{"formula": "antifluorite lithium oxide", "case": "(111) plane strained biaxially by +1%", "experiment": "unstrained Li2O (antifluorite, Fm-3m): highest zone-centre phonon = 520 cm⁻¹ (powder, Raman spectroscopy)", "xc": "PBE", "remark": "without LO-TO splitting", "highest Γ-point phonon frequency [cm-1]": 525}
{"formula": "IrIn", "sg": "Pm-3m", "case": "+2% biaxial strain in the (001) plane", "xc": "PET-OMat-S (machine-learned potential)", "remark": "without LO-TO splitting", "highest Γ-point phonon frequency [cm-1]": 150}
{"formula": "Pb3CGe2", "sg": "Cm", "xc": "PET-MAD-S 1.6 (machine-learned potential)", "remark": "without LO-TO splitting", "highest Γ-point phonon frequency [cm-1]": 447}
{"formula": "orthorhombic ZrVTi2Si4", "sg": "Pmmm", "xc": "PET-OMat-S (machine-learned potential)", "remark": "without LO-TO splitting", "highest Γ-point phonon frequency [cm-1]": 394}
{"formula": "TaSi4C5", "sg": "R3m", "xc": "PET-OMAD-S (machine-learned potential)", "remark": "without LO-TO splitting", "highest Γ-point phonon frequency [cm-1]": 844}
{"formula": "wurtzite InSb", "sg": "P63mc", "experiment": "InSb (F-43m): highest zone-centre phonon = 184.8 cm⁻¹", "xc": "LDA", "remark": "without LO-TO splitting", "highest Γ-point phonon frequency [cm-1]": 180}
{"formula": "hexagonal Na2LiSbO4", "sg": "P-6m2", "xc": "SevenNet-0 (machine-learned potential)", "remark": "without LO-TO splitting", "highest Γ-point phonon frequency [cm-1]": 787}
{"formula": "cubic FeCoPd2", "sg": "F-43m", "xc": "PET-OMat-S (machine-learned potential)", "remark": "without LO-TO splitting", "highest Γ-point phonon frequency [cm-1]": 206}